Calculated properties

compound & space group & system & expt. & theory & result \\
\hline
MgCdSe4 & P21/c & - & - & r²SCAN+rVV10 & shear modulus 29 GPa; Young's modulus 75 GPa \\
Mg4CuAg3Sb4 & P-43m & - & - & r²SCANh & volume 22.1 Å³ per atom \\
KNaMg2H2F4(102) surface & P4/mmm & - & - & r²SCAN+rVV10 & surface energy 0.81 J/m² \\
calcite-type ScBO3 & - & temperature: 300 & thermal conductivity 23 W/(m K) (along c, 300 K, absolute steady-state longitudinal heat flow) & r²SCAN & lattice thermal conductivity in its best direction at 300 K by the Boltzmann equation in r2SCAN 18.33 W/(m K); mean lattice thermal conductivity with one isotope of each element at 300 K by the Boltzmann equation in r2SCAN 18.13 W/(m K); share of the heat-carrying phonons' scattering that is by four-phonon collisions at 300 K by the Boltzmann equation in r2SCAN 5.0 %; free path beyond which half of the heat is carried at 300 K by the Boltzmann equation in r2SCAN 32.9 nm; lattice thermal conductivity along a at 300 K by the Boltzmann equation in r2SCAN 18.33 W/(m K); lattice thermal conductivity along b at 300 K by the Boltzmann equation in r2SCAN 18.33 W/(m K) \\
Li3CuOI3 & R-3 & - & - & a learned potential, on a structure that the potential relaxed and DFT didn't & volume by a learned potential, on a structure that it relaxed and DFT didn't 24.52 Å³ per atom; formation energy by a learned potential, on a structure that it relaxed and DFT didn't -1.100 eV per atom; energy above rivals by a learned potential, on a structure that it relaxed and DFT didn't 179 meV per atom \\
RuPtAl2 & P4/mmm & spin-orbit: if heavy & - & the bands' velocities (r²SCAN, with PBEsol's spin-orbit correction) & plasma energy in r2SCAN 4.71 eV \\
Sc2Se3 & Fddd & - & - & r²SCAN & bulk modulus 51 GPa \\
HgThTeO6 & P212121 & - & - & PBEsol & volume 14.6 Å³ per atom \\
Bi12WMo3Te2O36 & P1 & - & - & r²SCAN & density 8.65 g/cm³; energy above competing phases 6 meV/atom; cohesive energy 4.54 eV/atom \\
Mo2Tc(21-32) surface & P-3m1 & - & - & r²SCAN+rVV10 & surface energy 3.34 J/m² \\
TiWMo2O8 & Cmc21 & - & - & HSE06 & net magnetic moment 0.00 μB per atom \\
CrB-type ScSi & - & - & - & r²SCAN & volume 18.1 Å³ per atom \\
Al2WSi2O3N4 & P3m1 & - & - & r²SCAN & bulk modulus 106 GPa \\
HfVO4 & Pca21 & - & - & r²SCAN+U & bulk modulus 159 GPa \\
Ca2Y6SbSe7 & Fm-3m & - & - & PBEsol & volume 24.2 Å³ per atom \\
Ca3Ta2Si & P4/nmm & - & - & r²SCAN, from the Fermi surface & mean plasma frequency 2.70 eV \\